Simulation summary

| Crystal | Space group | Case | Functional | Remark | Computed energy gap [eV] | measured |
|---|---|---|---|---|---|---|
| orthorhombic MgMn2O3 | Immm | - | vdW-DF-cx | not the ground state | 0.00 | - |
| SrAgSi | I-4m2 | - | HSE12s | - | 0.00 | - |
| tetragonal TaPd | P4/nmm | ε_biax = +1.5% in the (001) plane | DFT-PBEsol | - | 0.00 | - |
| NiZnSi | Pmmm | - | DFT-r2SCAN | - | 0.00 | - |
| GaAl2N3 | I-4m2 | - | GW (G0W0 from PBEsol) | - | 4.59 | GaAl2N3 (alloy, P63mc): band gap = 4.87 eV (film, optical transmittance and reflectance) |
| rhombohedral CdO | R3m | [0001] axis strained uniaxially by -2% | B3LYP+SOC | - | 1.36 | unstrained CdO (rocksalt, Fm-3m): band gap = 0.84 eV (300 K, indirect) |
| orthorhombic SrPbSb2O4Cl2 | Amm2 | - | evGW0@r2SCAN | - | 4.15 | - |
| Rb2NiF6 | Fm-3m | - | DD-RSH-CAM | - | 8.51 | - |
| rhombohedral RbBrF2 | R-3m | ε_biax = -1.5% in the (0001) plane | HISS | - | 5.45 | - |
| monoclinic Bi2Ti4O11 | C2/m | [010] axis strained uniaxially by +0.5% | DFT-HSE06 | - | 3.56 | unstrained Bi2Ti4O11 (monoclinic, C2/c): optical gap = 3.24 eV (powder, UV-Vis diffuse reflectance) |
| orthorhombic In3AlP2As2 | Amm2 | [001] axis strained uniaxially by +0.5% | DD-r2SCANH | - | 1.47 | - |
| rhombohedral Cs3Rb2CuSb2 | R-3m | strained +4.5% in shear between [0001] and [11-20] | HISS | - | 1.81 | - |
| orthorhombic HfVTi2N4 | Cmmm | - | DFT-r2SCAN | - | 0.00 | - |
| trigonal FrRbAg2Te2 | P-3m1 | - | DFT-HSE06 | - | 1.20 | - |
| orthorhombic CsRbLi2Zn2O4 | C222 | [001] axis strained uniaxially by -2% | optB88-vdW+U | - | 2.83 | - |
| orthorhombic TaWCN | Pmm2 | - | DFT-PBEsol | - | 0.00 | - |
| tetragonal BeOsGe | I4mm | - | DFT-HSE06 | - | 1.02 | - |
| trigonal Cd6S2SeTe3 | P3m1 | - | M06-2X | - | 3.10 | - |
| SnGeSi4 | P3m1 | - | DFT-r2SCAN | - | 0.34 | - |
| SrHfO3 | R-3 | -1% biaxial strain in the (0001) plane | TPSSh | - | 5.79 | unstrained SrHfO3 (cubic perovskite, Pm-3m): band gap = 6.1 eV |
| monoclinic CdZn2HgSeTe3 | Cm | ε_biax = +1% in the (001) plane | DFT-PBEsol | - | 0.29 | - |
| Ge7C | Amm2 | +1.6% biaxial strain in the (001) plane, other dimensions held | DFT-PBEsol | - | 0.00 | - |
| NaAg3SiSe4 | P-43m | - | SCAN | - | 0.94 | - |
| monoclinic TaTi3C2 | Pm | - | r2SCAN+SOC | - | 0.00 | - |